Simulation summary

| Compound | Symmetry | System | Theory | Volume [Å³/atom] | experimental value |
|---|---|---|---|---|---|
| MgMnNiGa | F-43m | - | DFT-r2SCAN | 14.1 | - |
| Mg(ClO4)2·2H2O | C2/m | - | r2SCAN+rVV10 | 10.5 | - |
| cubic double perovskite Cs2AgSbI6 | - | without spin polarization | DFT-r2SCAN | 43.6 | - |
| CoPO4·H2O | C2/c | - | r2SCAN+U | 9.7 | - |
| SbAsO4 | P21/m | - | r2SCAN+D4 | 14.8 | volume = 14.65 Å³/atom (diffraction) |
| MnTiN2 | P63mc | - | DFT-r2SCAN | 10.7 | - |
| WSCl4 | P-1 | - | DFT-PBE | 38.1 | WSCl4 (P21/c): volume = 25.92 Å³/atom (diffraction) |
| K2TlBi | Fm-3m | - | r2SCAN+rVV10 | 35.4 | - |